Compound; Symmetry; Method; Volume [Å³ per atom]; experimental value
Sc5As4Te; P6_3/mmc, #194; DFT-PBEsol; 21; -
Ba2TiOF6; Cc, #9; r2SCAN+U+rVV10; 15; volume = 15.49 Å³/atom (diffraction)